First-principles data

At the r2SCAN+D3(BJ) level, monoclinic Pt3TeS5 (Cm, no. 8) shows a V/N of 19.8 Å3/atom.

According to HSE06 hybrid DFT, orthorhombic ZrTi2Co3Cu6 (Fmmm, no. 69) has a V/N of 12.5 Å3/atom.

At the PBEsol+D3(BJ) level, monoclinic KAsF4 (C2, no. 5) shows a V/N of 16.0 Å3/atom.

At the r2SCAN+D3(BJ) level, SnPt3S4Se4 (Cm) shows a V/N of 21.8 Å3/atom.

According to r2SCAN meta-GGA, trigonal SnPb2P2Se6 (P3, no. 143) has a V/N of 28.5 Å3/atom.

According to r2SCAN meta-GGA, RuIr2Co2 (R-3m) has a V/N of 13.1 Å3/atom.

At the r2SCAN meta-GGA level, La3RhZn3Sn2 (P-62m) shows a V/N of 24.1 Å3/atom.

At the Stillinger-Weber (force field) level, orthorhombic ordered Cd0.25Hg0.75Te (Amm2, no. 38) shows a V/N of 36.4 Å3/atom.

According to SevenNet-l3i5 (machine-learned potential), rhombohedral barium zirconium oxide (BaZrO3) (R-3, no. 148) has a V/N of 16.9 Å3/atom. In the lab, BaZrO3 (Pm-3m) shows a volume of 14.73 Å³/atom (diffraction).

At the DFT (PBEsol) level, orthorhombic ordered In1.5Ga0.5ScP3 (C222, no. 21) shows a V/N of 24.5 Å3/atom.

According to DFT (PBEsol), tetragonal Zr4Al (I4/m, no. 87) has a V/N of 20.9 Å3/atom.

According to rev-vdW-DF2, triclinic H3CdSBr3 (P1, no. 1) has a V/N of 23.2 Å3/atom.